Computed values

compound  space group  case  theory  remark  result  measured
BiLaO$_4$  C2/c  +0.5% uniaxial strain along [010]  HSE  -  mean atomic volume 14.7 Å3/atom  -
Al$_3$Ga$_2$P$_8$Sc$_3$  Cmm2  -  r²SCAN  -  computed bandgap energy 1.15 eV  -
C$_{22}$H$_2$F$_{10}$O$_2$Se$_3$  P$\bar{1}$  -  HSE06+D3(BJ)  doubtful: the cell isn't fully relaxed  computed direct band gap 2.491 eV; polycrystalline shear modulus in the Voigt-Reuss-Hill approximation 2.44 GPa; polycrystalline Young's modulus (Hill) 6.65 GPa; Poisson's ratio (Hill) 0.366; m$_h$* (harmonic average over directions) 7.490 m0  -
S$_6$TaW$_2$  Cm  +1.6% uniaxial strain along [010], other dimensions held  LDA  -  computed bandgap energy 0.00 eV  -
TaNi7  Fm-3m  -3% uniaxial strain along [110]  r2SCAN-L  -  computed bandgap energy 0.00 eV  -
GaMg$_4$PbPt$_2$  P$\bar{6}$m2  on the lattice of Mg4Pt2GaGe  LAK  -  density of states within about 0.2 eV of the Fermi energy 0.141 states/eV per atom  -
AsCsK$_2$O$_4$  I$\bar{4}$2m  -1% uniaxial strain along [110]  r²SCAN  -  conduction-band effective mass 0.44 m0  -
Mo$_3$NbSc$_2$  R$\bar{3}$m  -  PET-MAD-S 1.6 (machine-learned potential)  -  lowest optical-branch frequency at the BZ center (negative for an imaginary mode) 155.9 cm^-1  -
C$_{10}$H$_5$Cl$_2$NO$_2$  P$\bar{1}$  at 1 GPa  r2SCAN-L  -  computed bandgap energy 2.88 eV  -
Ge$_3$O$_{12}$SiZn$_4$  Cm  +2% biaxial strain in the (010) plane  HSE  -  mean atomic volume 14.4 Å3/atom  -
Ge$_2$Ni$_2$PdRh  P4mm  +1.5% uniaxial strain along [100]  vdW-DF-cx  -  density of states within about 0.2 eV of the Fermi energy 0.404 states/eV per atom  -
CGeSi$_6$  Amm2  -  r²SCAN  -  lattice parameter a 3.667 Å; lattice parameter b 7.397 Å; cell length c 10.43 Å; theoretical density 2.972 g/cm3; avg. NN distance r$_{NN}$ 2.147 Å; shortest center-to-vertex distance in the Ge coordination polyhedron 2.294 Å  -
Cd$_8$S$_6$SeTe  Pm  -  HSE  -  computed bandgap energy 1.04 eV  -
Pb$_3$STe$_2$  Immm  +3% biaxial strain in the (010) plane  GLLB-SC  -  m$_h$* (harmonic average over directions) 0.169 m0  -
Xe  Im-3m  at 4 GPa  r2SCAN+D3(BJ)  -  mean atomic volume 42.6 Å3/atom  -
F$_6$GaSc  R$\bar{3}$  -  GGA-PBEsol  -  static dielectric constant κ 7.2  -
Ge$_3$O$_8$Zn$_2$  C2/m  -  r²SCAN  -  mean atomic volume 10.4 Å3/atom  Ge3O8Zn2 (P4332): volume 10.65 Å³/atom (diffraction)
AuScSn  P$\bar{6}$2m  -  HSE12s  -  density of states within about 0.2 eV of the Fermi energy 0.325 states/eV per atom  -
FeHZr  Pmma  -  SevenNet-l3i5 (machine-learned potential)  -  lowest optical-branch frequency at the BZ center (negative for an imaginary mode) 115.8 cm^-1  -
CuLiMgSSiTe$_3$  P1  -  rSCAN  doubtful: it includes the strain energy of another functional's geometry  E$_{form}$ -0.65 eV/atom  -
Ag$_6$O$_6$Se  R$\bar{3}$  -1% biaxial strain in the (11-20) plane  r²SCAN  -  cell length c 6.417 Å; theoretical density 7.723 g/cm3; avg. NN distance r$_{NN}$ 1.994 Å; shortest center-to-vertex distance in the O coordination polyhedron 1.837 Å; longest center-to-vertex distance in the O coordination polyhedron 1.838 Å; perpendicular strain ε$_⊥$ along the (11$\bar{2}$0) normal 1.266 %  -
BiIn$_4$Te$_3$  I4/mmm  -  GGA-PBEsol  -  density of states within about 0.2 eV of the Fermi energy 0.362 states/eV per atom  -
FeGa  Pm$\bar{3}$m  on the lattice of AgGa  rSCAN  -  computed bandgap energy 0.00 eV  -
Co$_3$IrNi  Imm2  -2% biaxial strain in the (010) plane  PET-OMat-S (machine-learned potential)  -  strain energy per atom 7.766 meV atom⁻¹; mean biaxial stress (tension positive) -5.585 GPa  -